As measured, YbP (Fm-3m) has a volume of 21.39 Å³/atom (diffraction). When YbP [Fm-3m] is calculated with r2SCAN, the average volume per atom is 22.0 Å^3/atom.
When kyawthuite (BiO4Sb) is calculated with AM05, the calculated minimum vertical gap between the valence and conduction bands is 2.70 eV.
Measurements on BaMn2P2 (I4/mmm) find a Debye temperature of 348 K (ThCr2Si2-type tetragonal, single crystal, calorimetric, low-temperature heat capacity). We ran LDA on tetragonal BaMn2P2 [I4/mmm] and found that its vL is 5.29 km s⁻¹, its transverse sound velocity vt is 2.89 km s⁻¹ and its Debye temperature is 368 K.
When Os2Si3 (Pbcn) is measured, the formation enthalpy is -49.5 kcal/mol (298 K). We ran vdW-DF-cx on orthorhombic Os2Si3 [Pbcn] and found that its heat of formation is -0.45 eV atom⁻¹.
We ran HSE06 with spin-orbit coupling on pyrite FeS2 [Pa-3] (on the r2SCAN structure) and found that its calculated minimum vertical gap between the valence and conduction bands is 2.20 eV.
When ilmenite-type CoO3Ti is calculated with MS2 (remark: in its own antiferromagnetic order), the net magnetic moment μ is 0.00 Bohr magnetons per atom.
Measurements on BrNa (Fm-3m) find a formation enthalpy of -361 kJ/mol, or -1.87 eV/atom (cubic, 298 K). We ran r2SCAN on rock-salt BrNa [Fm-3m] and found that its heat of formation is -1.80 eV atom⁻¹.
When Co2SnTi (Fm-3m) is measured, a = 6.066 Å (L2_1 Heusler, 300 K). When Heusler Co2SnTi [Fm-3m] is calculated with r²SCAN+D4, the cell length a is 6.040 angstrom.
Measurements on GaNi2Ti (Fm-3m) find a volume of 12.71 Å³/atom (diffraction). We ran HSE06+D3 on Heusler GaNi2Ti and found that its average volume per atom is 11.8 Å^3/atom.
Measurements on ORb2 (Fm-3m) find a volume of 25.52 Å³/atom (diffraction). When antifluorite ORb2 [Fm-3m] is calculated with PBEsol, the average volume per atom is 25.0 Å^3/atom.
Experiment gives MgB4 (Pnma) a formation enthalpy of -105.02 kJ/mol (powder, 298.15 K, equilibrium pressure). We ran B3LYP on MgB4 [Pnma] and found that its heat of formation is -0.19 eV atom⁻¹.
Experiment gives BiIO4 (Pca21) a = 5.658, b = 11.039, c = 5.748 Å (296 K, diffraction, on the paper's own axes). When orthorhombic BiIO4 [Pca21] is calculated with r²SCAN+rVV10, the cell length a is 5.621 angstrom, the b-axis length is 11.016 angstrom and the lattice parameter c is 5.702 angstrom.
Experimentally, TlBr (Pm-3m) has a static permittivity of 29.8 (cubic, 298 K). When CsCl-type TlBr [Pm-3m] is calculated with HSE06+D3, the low-frequency dielectric constant is 38.1.
As measured, RuO2 (Pa-3) has a bulk modulus of 399 GPa (cubic Pa-3). When RuO2 [Pa-3] is calculated with HSEsol, the B0 is 322 GPa.
As measured, NiP2 (C2/c) has an optical gap of 0.73 eV (298 K). When monoclinic NiP2 (r2SCAN-optimized structure) is calculated with HLE17, the calculated bandgap energy is 0.67 eV.
Experimentally, H2O7Ti3 (C2/m) has a volume of 11.31 Å³/atom (300 K, diffraction). We ran PBEsol on monoclinic H2O7Ti3 [C2/m] and found that its average volume per atom is 11.5 Å^3/atom.
In experiments on CoSc2 (I4/mcm), the volume is 19.04 Å³/atom (diffraction). When tetragonal CoSc2 [I4/mcm] is calculated with HSEsol, the average volume per atom is 18.9 Å^3/atom.
When CsCl-type AuCs [Pm-3m] (r2SCAN-optimized structure) is calculated with DD-r²SCANH with spin-orbit coupling, the calculated minimum vertical gap between the valence and conduction bands is 2.10 eV.
We ran PBE+D3 on monoclinic Cl7Nb3Se5 [P21/m] and found that its heat of formation is -1.05 eV atom⁻¹.
We ran revTPSS on ZrIr [Pm-3m] and found that its heat of formation is -0.74 eV atom⁻¹.
We ran r²SCAN0 on dysprosium gallium garnet (Dy3Ga5O12) (remark: of the electrons alone, at long wavelengths) and found that its refractive index is 1.88 and its n_max − n_min is 0.000.
As measured, FeSO4·H2O (C2/c) has a bulk modulus of 45 GPa (high-pressure diffraction). When szomolnokite (FeSO4·H2O) is calculated with HSEsol, the B0 is 53 GPa.
When Cl2Ni (R-3m) is measured, a = 3.478, c = 17.41 Å. We ran rVV10 on CdCl2-type Cl2Ni and found that its cell length a is 3.504 angstrom and its lattice parameter c is 16.893 angstrom.
We ran r2SCAN on alpha-FeP4 and found that its heat of formation is -0.34 eV atom⁻¹.